Computed values

compound	space group	system	method	remark	result	experimental value
Mn2O6SnZr	R3	-	MACE-MPA-0 (machine-learned potential)	-	stiffness matrix element C44 63.17 GPa; Poisson's ratio (Voigt–Reuss–Hill average) 0.332; polycrystalline longitudinal elastic wave velocity v_l 6.821 km/s; polycrystalline transverse sound velocity 3.420 km/s; Θ_D (elastic) 488.4 K	-
GaAs	P63mc	on the lattice of InAs	DFT (PBEsol)	doubtful	stiffness matrix element C44 25.80 GPa; Poisson's ratio (Voigt–Reuss–Hill average) 0.015; polycrystalline longitudinal elastic wave velocity v_l 3.684 km/s; polycrystalline transverse sound velocity 2.585 km/s; Θ_D (elastic) 274.3 K	unstrained GaAs (F-43m): Poisson's ratio 0.24, transverse speed of sound 3.35 km/s (single crystal, 300 K, piezoelectrically active shear mode); unstrained GaAs (cubic, F-43m): longitudinal speed of sound 5.2 km/s, Debye temperature 344 K
B1 MgO	-	-	revPBE+D3(BJ)	-	stiffness matrix element C44 146.8 GPa	C44 148 GPa (single crystal, 298 K, adiabatic)
ordered Ge0.25Si0.75	R3m	-	GFN1-xTB (tight binding)	-	stiffness matrix element C44 38.11 GPa	-
Cd5Hg2S7	R3m	-	Stillinger-Weber (force field)	-	stiffness matrix element C44 32.86 GPa; Poisson's ratio (Voigt–Reuss–Hill average) 0.260; polycrystalline longitudinal elastic wave velocity v_l 4.434 km/s; polycrystalline transverse sound velocity 2.524 km/s; Θ_D (elastic) 285.9 K	-
2H-S2Sn	-	-	PET-MAD-S 1.6+D3(BJ) (machine-learned potential)	-	stiffness matrix element C44 10.38 GPa; Poisson's ratio (Voigt–Reuss–Hill average) 0.260	-
HfN6V5	P-6m2	-	PET-OMat-S (machine-learned potential)	-	stiffness matrix element C44 113.3 GPa; Poisson's ratio (Voigt–Reuss–Hill average) 0.284; polycrystalline longitudinal elastic wave velocity v_l 8.093 km/s; polycrystalline transverse sound velocity 4.442 km/s; Θ_D (elastic) 706.2 K	-
ordered Cd0.25Hg0.75S0.5Se0.5	P3m1	-	Stillinger-Weber (force field)	-	stiffness matrix element C44 21.88 GPa	-
AuPd4	R-3m	-	PET-OMAD-S (machine-learned potential)	-	stiffness matrix element C44 33.65 GPa; Poisson's ratio (Voigt–Reuss–Hill average) 0.406; polycrystalline longitudinal elastic wave velocity v_l 4.122 km/s; polycrystalline transverse sound velocity 1.641 km/s; Θ_D (elastic) 224.3 K	-
SnGe9	R3m	-	MACE-MPA-0 (machine-learned potential)	-	stiffness matrix element C44 31.01 GPa; Poisson's ratio (Voigt–Reuss–Hill average) 0.281; empirical Vickers hardness estimate 5.315 GPa; polycrystalline longitudinal elastic wave velocity v_l 4.695 km/s; polycrystalline transverse sound velocity 2.592 km/s; Θ_D (elastic) 296.1 K	-
Cs3NbO8	I-42m	-	MACE-MPA-0 (machine-learned potential)	-	stiffness matrix element C44 11.37 GPa; Poisson's ratio (Voigt–Reuss–Hill average) 0.326; polycrystalline longitudinal elastic wave velocity v_l 3.338 km/s; polycrystalline transverse sound velocity 1.697 km/s; Θ_D (elastic) 208.6 K	-
face-centered cubic Au	-	-	DFT (PBEsol)	-	stiffness matrix element C44 35.71 GPa	C44 42 GPa (fcc, 298 K)
NZr	Fm-3m	lattice parameters set to InN values	DFT (PBE)	-	stiffness matrix element C44 109.4 GPa	unstrained NZr (Fm-3m): C44 138 GPa (295 K, neutron scattering)
WMoO6	P4/mmm	-	PET-OMat-S (machine-learned potential)	-	stiffness matrix element C44 76.37 GPa	-
ordered Hf0.5Zr0.5GeO4	I-4m2	-	SevenNet-0 (machine-learned potential)	-	stiffness matrix element C44 71.47 GPa; Poisson's ratio (Voigt–Reuss–Hill average) 0.319; polycrystalline longitudinal elastic wave velocity v_l 6.922 km/s; polycrystalline transverse sound velocity 3.572 km/s; Θ_D (elastic) 519.4 K	-
AsBi5Se3Te3	P3m1	-	r2SCAN+rVV10	-	stiffness matrix element C44 25.02 GPa; Poisson's ratio (Voigt–Reuss–Hill average) 0.249	-
wurtzite InSb	P63mc	-	r2SCAN+SOC	-	stiffness matrix element C44 17.75 GPa; Poisson's ratio (Voigt–Reuss–Hill average) 0.289; empirical Vickers hardness estimate 3.307 GPa; polycrystalline longitudinal elastic wave velocity v_l 3.640 km/s; polycrystalline transverse sound velocity 1.983 km/s; Θ_D (elastic) 200.8 K	InSb (F-43m): Poisson's ratio 0.298 (isotropic average of measured elastic constants), Knoop hardness 2.2 GPa, longitudinal speed of sound 3.4 km/s, transverse speed of sound 1.91 km/s (293 K); InSb (zincblende, F-43m): Debye temperature 200 K (0 K)
wurtzite InN	P63mc	-	PET-OMat-S+D3(BJ) (machine-learned potential)	-	stiffness matrix element C44 54.56 GPa; Poisson's ratio (Voigt–Reuss–Hill average) 0.304; empirical Vickers hardness estimate 8.753 GPa; polycrystalline longitudinal elastic wave velocity v_l 5.511 km/s; polycrystalline transverse sound velocity 2.922 km/s; Θ_D (elastic) 387.8 K	nanoindentation hardness 8.8 GPa (295 K, nanoindentation on the basal faces), Debye temperature 660 K (calorimetric, fit over narrow temperature range, heat capacity Debye fit); InN (P63mc): C44 55 GPa (film, grazing-incidence inelastic x-ray scattering)
Al7Co4Ni3	P3m1	-	SevenNet-l3i5 (machine-learned potential)	-	stiffness matrix element C44 46.01 GPa; Poisson's ratio (Voigt–Reuss–Hill average) 0.365; polycrystalline longitudinal elastic wave velocity v_l 5.985 km/s; polycrystalline transverse sound velocity 2.755 km/s; Θ_D (elastic) 393.6 K	-
ordered InGa0.5Al0.5O3	R3	-	SevenNet-0 (machine-learned potential)	-	stiffness matrix element C44 62.32 GPa; Poisson's ratio (Voigt–Reuss–Hill average) 0.324; polycrystalline longitudinal elastic wave velocity v_l 6.523 km/s; polycrystalline transverse sound velocity 3.329 km/s; Θ_D (elastic) 495.7 K	-
CrMoN4W2	P-3m1	-	DFT (PBEsol)	doubtful	stiffness matrix element C44 247.6 GPa; Poisson's ratio (Voigt–Reuss–Hill average) 0.239; polycrystalline longitudinal elastic wave velocity v_l 7.538 km/s; polycrystalline transverse sound velocity 4.412 km/s; Θ_D (elastic) 688.1 K	-
Cd2Be2S3Te	P3m1	-	DFT (PBE)	doubtful	stiffness matrix element C44 1.46 GPa; Poisson's ratio (Voigt–Reuss–Hill average) 0.449	-
ordered Cd0.5Hg0.5Te	P3m1	-	Stillinger-Weber (force field)	-	stiffness matrix element C44 15.42 GPa; Poisson's ratio (Voigt–Reuss–Hill average) 0.322; polycrystalline longitudinal elastic wave velocity v_l 3.059 km/s; polycrystalline transverse sound velocity 1.566 km/s; Θ_D (elastic) 161.5 K	-
InGaAlP3	P3m1	-	GFN1-xTB (tight binding)	-	stiffness matrix element C44 28.76 GPa	-
ordered Ga0.25Sc0.5In0.25N	P4/mmm	-	DFT (PBEsol)	-	stiffness matrix element C44 137.6 GPa	-
Ga5C3N	P63mc	-	PET-OMat-S (machine-learned potential)	-	stiffness matrix element C44 81.02 GPa	-
Al2InSb3	P3m1	-	PET-OMAD-S (machine-learned potential)	-	stiffness matrix element C44 21.65 GPa; Poisson's ratio (Voigt–Reuss–Hill average) 0.271; empirical Vickers hardness estimate 3.796 GPa; polycrystalline longitudinal elastic wave velocity v_l 4.083 km/s; polycrystalline transverse sound velocity 2.290 km/s; Θ_D (elastic) 242.0 K	-
Co3Ni4Sn4	P3m1	-	MACE-MPA-0 (machine-learned potential)	-	stiffness matrix element C44 28.55 GPa; Poisson's ratio (Voigt–Reuss–Hill average) 0.386; polycrystalline longitudinal elastic wave velocity v_l 4.560 km/s; polycrystalline transverse sound velocity 1.964 km/s; Θ_D (elastic) 270.3 K	-
GeSi2Sn3	P3m1	-	DFT (PBE)	doubtful	stiffness matrix element C44 30.17 GPa; Poisson's ratio (Voigt–Reuss–Hill average) 0.256; empirical Vickers hardness estimate 4.608 GPa; polycrystalline longitudinal elastic wave velocity v_l 4.444 km/s; polycrystalline transverse sound velocity 2.546 km/s; Θ_D (elastic) 275.7 K	-
HfAs	Fm-3m	-	DFT (PBE)	-	stiffness matrix element C44 30.57 GPa; Poisson's ratio (Voigt–Reuss–Hill average) 0.297; polycrystalline longitudinal elastic wave velocity v_l 4.426 km/s; polycrystalline transverse sound velocity 2.381 km/s; Θ_D (elastic) 291.6 K	-
SSeSn3Te	P3m1	-	DFT-LDA	-	stiffness matrix element C44 56.35 GPa; Poisson's ratio (Voigt–Reuss–Hill average) 0.263; polycrystalline longitudinal elastic wave velocity v_l 4.129 km/s; polycrystalline transverse sound velocity 2.340 km/s; Θ_D (elastic) 259.4 K	-
BaCu2LaO6	P4/mmm	-	SevenNet-0 (machine-learned potential)	-	stiffness matrix element C44 58.57 GPa	-